Calculated properties

Task: estimate the GGA-PBEsol result for CoRh (space group Amm2) (on the lattice of FeCo).
Answer: lowest optical phonon frequency at Γ (imaginary shown as negative) 213.9 cm-1

Q: What does SevenNet-l3i5 (machine-learned potential) give for FePd3 (space group I4/mmm)?
A: The lowest optical phonon frequency at Γ (imaginary shown as negative) is 118.9 cm-1.

Task: estimate the PET-MAD-S 1.6 (machine-learned potential) result for ordered ThNBr0.75Cl0.25 (space group I4mm).
Answer: ΔE_f -2.35 eV/atom

Q: What does r²SCAN give for P2V (space group C2/m) (-0.8% uniaxial strain along [001]) (remark: without LO-TO splitting)?
A: The ω_max(Γ) is 451 cm-1.

Q: What does MACE-MPA-0 (machine-learned potential) give for AuBa2Sr2Zn (space group P-4m2)?
A: The polycrystalline transverse sound velocity is 1.254 km/s and the θ_D from elastic constants is 119.9 K.

Q: What does r2SCAN+rVV10 give for Cl2FSrTl (space group P21/m)?
A: The theoretical direct band gap is 4.659 eV.

Q: What does GGA-PBEsol give for AlAuCaSr (space group Amm2)?
A: The bulk modulus B_0 is 34 GPa.

Q: What does r²SCAN give for CdN6 (space group C2) (remark: doubtful: two programs disagree under PBEsol)?
A: The unit-cell parameter a is 13.95 Å, the b-axis lattice constant is 5.420 Å, the unit-cell edge length c is 5.435 Å and the first-shell Cd bond distance (max.) is 2.592 Å.

Q: What does MACE-MPA-0 (machine-learned potential) give for ordered BaHf0.5Zr0.5P2 (space group P2/m)?
A: The VRH shear modulus G is 44.61 GPa, the VRH Young's modulus is 110.7 GPa, the polycrystalline Poisson's ratio ν (Hill average) is 0.241, the longitudinal sound velocity v_l (polycrystalline) is 4.840 km/s, the polycrystalline transverse sound velocity is 2.828 km/s and the θ_D from elastic constants is 319.9 K.

Task: estimate the GGA-PBEsol result for TaW4 (space group I4/mmm).
Answer: bulk modulus B_0 300 GPa

Q: What does B3PW91 give for CLi2N2 (space group I4/mmm)?
A: The theoretical direct band gap is 5.525 eV.

Q: What does HSE give for HfAlC2 (space group P4/mmm) (+2.4% uniaxial strain along [001], other dimensions held)?
A: The theoretical electronic band gap is 0.00 eV.

Q: What does PET-OMAD-S (machine-learned potential) give for rock-salt HNa?
A: The atomic volume is 13.8 Å³/atom.
Experimentally, it has a volume of 14.53 Å³/atom (diffraction).

Q: What does GGA-PBEsol give for GaAlB2P4 (space group Amm2) (remark: doubtful)?
A: The mean clamped-ion dielectric constant is 10.69, the lattice thermal conductivity (κ_xx + κ_yy + κ_zz)/3 at 300 K is 62.95 W/m-K, the average κ_L at 300 K (isotopically pure) is 66.51 W/m-K and the direction-averaged n(0) is 3.269.

Q: What does GGA-PBEsol give for ordered Sc0.5In0.5N (space group Pmmn) (-3% uniaxial strain along [001]) (remark: without LO-TO splitting)?
A: The ω_max(Γ) is 595 cm-1.

Q: What does r²SCAN give for Fe3NiPt2 (space group P4/mmm)?
A: The total magnetic moment per atom is 1.78 μB/atom.